{"formula": "zinc blende AlN with Ca on 16.7% of the cation sites and Ti on 16.7% of the cation sites", "case": "stress-free, one quasi-random Al32Ca8Ti8N48 cell", "xc": "r2SCAN meta-GGA", "remark": "not checked against measurements", "cell length a [Å]": 4.548}
{"formula": "wurtzite-type AlN with zinc substituted on 12.5% and tungsten on 4.17% of the cation sites", "case": "stress-free, one quasi-random Al40Zn6W2N48 cell", "xc": "r2SCAN meta-GGA", "remark": "not checked against measurements", "cell length a [Å]": 3.146, "c-axis lattice constant [Å]": 5.022}
{"formula": "wurtzite AlN with In on 4.17% of the cation sites and Lu on 4.17% of the cation sites", "case": "stress-free, one quasi-random Al44In2Lu2N48 cell", "xc": "r2SCAN meta-GGA", "remark": "not checked against measurements", "cell length a [Å]": 3.151, "c-axis lattice constant [Å]": 5.031}
{"formula": "NaCl-type MgO with 2 Be substituted for Mg per 16 formula units", "case": "one quasi-random cell, (001) film at 0% biaxial strain, space group Cm, pseudocubic axes a ≤ b", "xc": "r²SCAN+rVV10", "remark": "not checked against measurements", "a-axis length [Å]": 4.163, "b [Å]": 4.179, "c lattice parameter [Å]": 4.163, "formula unit volume Vfu [Å^3]": 18.11, "greatest deviation of any interaxial angle from 90° [°]": 0.6}
{"formula": "wurtzite-type AlN with magnesium substituted on 16.7% and titanium on 16.7% of the cation sites", "case": "(0001) film at -1% biaxial strain, one quasi-random Al32Mg8Ti8N48 cell", "xc": "r2SCAN meta-GGA", "remark": "not checked against measurements", "cell length a [Å]": 3.157, "c-axis lattice constant [Å]": 5.059}
{"formula": "layered hexagonal (held flat) Al0.67Sc0.33N with Mg on 8.33% of the cation sites and Hf on 8.33% of the cation sites", "case": "stress-free, one quasi-random Al24Sc16Hf4Mg4N48 cell", "xc": "r²SCAN+rVV10", "remark": "not checked against measurements", "cell length a [Å]": 3.488, "c-axis lattice constant [Å]": 4.354}
{"formula": "AuCu3-type YIn3", "sg": "Pm-3m", "xc": "r2SCAN meta-GGA", "cell length a [Å]": 4.616, "experiment": "a = 4.593 Å"}
{"formula": "a (110) superlattice of rutile TiO2 and GeO2", "case": "1 and 1 cation planes in turn, stress-free, space group Pmmm, the ideal rutile cell's axes a ≤ b", "xc": "r²SCAN+rVV10", "remark": "not checked against measurements", "a-axis length [Å]": 4.511, "b [Å]": 4.511, "c lattice parameter [Å]": 2.903, "formula unit volume Vfu [Å^3]": 29.53}